DFT results

compound, space group, case, functional, remark, spin magnetic moment of Mn [μ_B], measured
Be3Mn4Si3O12S, P-43n, -, PBE0, -, 4.11, -
B20 MnSi, P213, -, PBE+D3, -, 0.95, "ordered moment = 0.4 μB (B20, for Mn, approximate, helical ordered state)"
Sm2Mn3Sb4S12, C2/m, on the r2SCAN structure, PBEsol with its own U and V, 4f moments left out, 4.38, -
L21 Cu2MnAl, -, -, B3LYP, -, 3.90, "ordered moment = 3.7 μB (for Mn, 77 K, neutron diffraction)"
Mn2ZnAs2, P-3m1, -, rev-vdW-DF2, -, 3.12, -
Heusler Ru2MnSi, Fm-3m, -, PBE+D3, -, 2.88, -
MnGeAs2, I-42d, -, vdW-DF3-opt2, -, 3.63, -
pyrite-type MnTe2, -, -, rev-vdW-DF2, -, 2.88, "ordered moment = 5 μB (pyrite, for Mn)"